Computed values

With LAK, we obtain for KAsSe2 [Cc] a calculated energy gap of 1.90 eV. With G₀W₀@r²SCAN, we obtain for rock-salt BaSe [Fm-3m] (on the r2SCAN+rVV10 structure) a calculated energy gap of 3.56 eV. As measured, it has a band gap of 3.7 eV. Calculations on alpha-GaF3 with rev-vdW-DF2 yield a calculated energy gap of 4.91 eV. In experiments on it, the band gap is 9.6 eV (rhombohedral). Calculations on RbSc(SeO3)2 [P63mc, no. 186] (geometry optimized with r2SCAN) with PBEsol with ACBN0's U's yield a calculated energy gap of 5.17 eV. In the lab, it shows an optical gap of 4.9 eV (298 K, UV-vis diffuse reflectance). Calculations on Na2CdSnS4 [C2, no. 5] (using the r2SCAN-rVV10 relaxed structure) with an optimally tuned hybrid with spin-orbit coupling yield a calculated energy gap of 3.81 eV. With vdW-DF3-opt2, we obtain for pyrite-type SiAs2 [Pa-3] a calculated energy gap of 0.00 eV. Calculations on LaCuOS [P4/nmm] (on the r2SCAN structure) with B3LYP yield a calculated energy gap of 3.31 eV. In the lab, it shows a band gap of 3.1 eV (ZrCuSiAs type). With HSE06, we obtain for Ba6Al4(B6O13)(B6O14)(BO3)2 [P-1, no. 2] (geometry optimized with r2SCAN) a calculated energy gap of 6.29 eV.